Simulation summary

ZnK4As2(11-20) slab in R-3m, d_slab = 14.2 Å
functional: PBEsol+D3(BJ)
ionisation energy: 2.32 eV

Bi3SbSe3Te3 in Pm, nanosheet, 2-layer
functional: LDA
remark: doubtful
ionisation energy: 5.50 eV

stishovite (SiO2), (110) facet, d_slab = 11.9 Å
functional: rVV10
ionisation energy: 8.08 eV
observed: SiO2 (amorphous): ionisation energy = 9.4 eV

WS2 in P63/mmc, nanosheet, 3-layer
functional: rev-vdW-DF2
ionisation energy: 5.26 eV
observed: WS2 (R3m): ionisation energy = 5.74 eV (film, 1 layer)

PbBr2 in P3m1, sheet, 4 layers
functional: HSE06@PBE
remark: doubtful
ionisation energy: 7.30 eV

InGa4As5 in Imm2, (100) surface, 6.2 Å film
functional: WC
ionisation energy: 4.97 eV

GeSiO4(100) slab in P-421m, d_slab = 8.6 Å
functional: PBE
ionisation energy: 8.27 eV

AlGaAsSb(11-20) slab in R3m, d_slab = 4.2 Å
functional: AM05
ionisation energy: 5.08 eV

zincblende CdTe(110) slab in F-43m, d_slab = 13.6 Å
functional: revPBE+D3
ionisation energy: 5.11 eV
observed: ionisation energy = 5.78 eV ((110) face, photothreshold)

SnPb3I8, nanosheet
functional: PBEsol
ionisation energy: 5.96 eV

BiSb3Se2Te3S, sheet
functional: HSE06@PBE
remark: doubtful
ionisation energy: 5.06 eV

clinosafflorite (CoAs2), (010) facet, d_slab = 5.8 Å
functional: PBE
ionisation energy: 4.82 eV